Simulation summary

HSE06 run on RbCoSe2 in C2/c finished: largest spin moment on one atom = 2.329 μB
vdW-DF-cx run on TaSn2 in Fddd, #70 (remark: doubtful: it includes the strain energy of another functional's geometry) finished: energy of formation = -0.03 eV per atom
r2SCAN run on InScCl6 in C2, #5 (remark: doubtful) finished: mean electron mass = 1.56 electron masses
WC run on Cs2KInCl4 in Cm, #8 finished: hole mass (harmonic mean over directions) = 0.543 m_e
PBEsol run on SnS in P63mc, at 1.5 GPa finished: enthalpy relative to the rocksalt structure = 207.8 meV/atom
PET-MAD-S 1.6 (machine-learned potential) run on Mg2Ge2BiSb3 in C2, #5 finished: shear modulus (Hill average) = 16.90 GPa, Young's modulus (Hill average) = 44.49 GPa, Poisson's ratio (Hill average) = 0.316, longitudinal speed of sound in a polycrystal = 3.557 km/s, transverse speed of sound in a polycrystal = 1.844 km/s, elastic Debye temperature = 193.4 K
PET-OMat-S (machine-learned potential) run on ScGaAl2As4 in C2/m, #12 finished: volume = 19.6 Å³ per atom
HSE06 run on Hf2Ge in I4/mcm, #140, -1.5% uniaxial strain parallel to [110] finished: computed band gap = 0.00 eV [expt.: unstrained Hf2Ge (I4/mcm): band gap 0 eV (metallic, no gap)]